Calculations on CeAu₂Si₂ in I4/mmm, No. 139 with DFT-PBEsol yield a spin polarisation near the Fermi level of 71.66 % and a largest spin moment on one atom of 0.550 μB. Measurements on it find an ordered moment of 1.29 μB (for Ce, neutron diffraction).
With DFT-HSE06, we obtain for La3LuBiSb3 in Amm2 (-0.75% biaxial strain in the (001) plane) a density of states within about 0.2 eV of the Fermi level of 0.077 states/eV per atom.
With DFT-r2SCAN, we obtain for Pb₂B₂SiO₇ in P4̄2₁m, No. 113 a mean electron mass of 1.03 electron masses.
With SCAN+rVV10, we obtain for AgSb₂S₄ in R3̄m, No. 166 (remark: doubtful: the reference from which the result counts may be unsound) an energy of formation of -0.2 eV per atom.
Calculations on Ba3SrNi4O8 in Imm2 (+1% uniaxial strain along [001]) with rigid-ion Morse (force field) (remark: doubtful: it relaxed to a cell whose proportions differ from the given one's by over 8%) yield an energy relative to the unstrained cell of 0.348 meV/atom and a uniaxial stress, positive in tension of 0.665 GPa.
Calculations on LuCo₃CuC in P6/mmm, No. 191 (under uniaxial strain of +0.8% in the [0001] direction) with PET-OMat-S (machine-learned potential) yield a volume of 12 Å³ per atom.
With DFT-r2SCAN, we obtain for NbZnNO in P4/nmm, No. 129 an energy of formation of -0.8 eV per atom.
With DFT-r2SCAN, we obtain for LaBi₂O₄Cl in P4/mmm, No. 123 (+0.5% (001) biaxial strain) a mean electron mass of 0.30 electron masses.
With BLYP, we obtain for Cs₃AuGe₄ in Pmmn, No. 59 (under uniaxial strain of -1% in the [010] direction) a calculated smallest direct gap of 1.053 eV.
With DFT-PBEsol, we obtain for Nb₄Ru₂NiAl₉ in P4mm, No. 99 an energy of formation of -0.3 eV per atom.
Calculations on ScMn₂Al₄ in I4/mmm, No. 139 (lattice parameters set to ScMn₂Ga₄ values) with MACE-MPA-0 (machine-learned potential) yield a shear modulus (Hill average) of 59.07 GPa, a Young's modulus (Hill average) of 141.8 GPa, an elastic constant C11 of 172.2 GPa, an elastic constant C12 of 89.79 GPa, an elastic constant C13 of 13.14 GPa and an elastic constant C33 of 152.0 GPa.
Calculations on SiHBr₃ in P6₃, No. 173 with MVS yield a calculated smallest direct gap of 5.857 eV.
Calculations on PbMg₄SSe₄ in R3m, No. 160 (lattice parameters set to PbCd₄SSe₄ values) with GW (G0W0 from PBEsol) yield a calculated smallest direct gap of 2.256 eV.
Calculations on CaPdIn₆ in P4/mmm, No. 123 with DFT-PBEsol yield a density of states within about 0.2 eV of the Fermi level of 0.325 states/eV per atom.
Calculations on niobium diboride in P6/mmm, No. 191 (lattice parameters set to WB₂ values) with SCAN yield a calculated band gap of 0.0 eV. Measurements on unstrained NbB2 (P6/mmm) find a band gap of 0 eV (a metal, no gap).
Calculations on Ag₃TaS₃Te in R3m, No. 160 with DFT-PBEsol yield an elastic Debye temperature of 173.2 K.
Calculations on HfCo₂NiSi₅ in P3m1, No. 156 (under uniaxial strain of +0.8% in the [0001] direction) with MACE-MPA-0 (machine-learned potential) yield a volume of 14 Å³ per atom.
With DFT-HSE06, we obtain for 2H-InAgO₂ a calculated band gap of 1.7 eV. Measurements on InAgO2 (α, delafossite, R-3m) find a band gap of 1.9 eV.
Calculations on BaLi₄Sb₂ in R3̄m, No. 166 (+6.75% shear, axes [0001] and [112̄0]) with DFT-r2SCAN yield a calculated smallest direct gap of 1.480 eV.
With DFT-r2SCAN, we obtain for Ba₃SrFe₂Se₉ in P3m1, No. 156 (at 6 GPa) (remark: not the ground state; doubtful) a longest distance from Ba to its first shell of neighbours of 3.626 Å.
With DFT-r2SCAN, we obtain for TaPt₂Pd in Pmmn, No. 59 a longest distance from Ta to its first shell of neighbours of 2.839 Å.
Calculations on FePb4 in P4/mcc (on the lattice of FeSn4) with PBEsol+SOC yield a density of states within about 0.4 eV of the Fermi level of 0.666 states/eV per atom, a largest spin moment on one atom of 1.287 μB and a largest orbital moment on one atom, in size of 0.169 μB.
With DFT-PBEsol, we obtain for Hf₄InGa in C2/m, No. 12 a volume of 20 Å³ per atom.
Calculations on Sr₂TeI₂ in R3̄m, No. 166 with LDA (VWN) yield a hole mass (harmonic mean over directions) of 0.657 m_e.
With PET-OMat-S (machine-learned potential), we obtain for CsTlIn₂Cl₄ in P2/m, No. 10 a bulk modulus of 17 GPa.
Calculations on NbCo₂Pt in P4/mmm, No. 123 (lattice parameters set to VCo₂Pt values) with r2SCAN-L yield a density of states within about 0.2 eV of the Fermi level of 0.347 states/eV per atom, a mean Fermi velocity of 3.680 10⁵ m/s, a spin polarisation near the Fermi level of -62.38 % and a largest spin moment on one atom of 0.580 μB.
Calculations on Pd₂Cu₇Sn₃ in Imm2, No. 44 with DFT-PBEsol yield an energy of formation of -0.1 eV per atom.
With HSE06+D3, we obtain for C₁₀H₇F₂NO₃S in P1̄, No. 2 a calculated band gap of 4.1 eV.
Calculations on La2Mo4O15 in P21/c with DFT-PBEsol yield a volume of 15 Å³ per atom.
Calculations on Fe₆CoNi in P6̄m2, No. 187 with DFT-PBEsol yield an energy of formation of 0.0 eV per atom.
Calculations on MgVN₂ in R3̄m, No. 166 (ferromagnetic order) with DFT-r2SCAN (remark: doubtful) yield a shear modulus (Hill average) of 166.3 GPa, a Young's modulus (Hill average) of 398.9 GPa, an elastic constant C11 of 459.8 GPa, an elastic constant C12 of 88.41 GPa, an elastic constant C13 of 104.9 GPa and an elastic constant C33 of 472.8 GPa.
With rev-vdW-DF2, we obtain for FeGe₆Se₃Te₄ in R3m, No. 160 a volume of 24 Å³ per atom.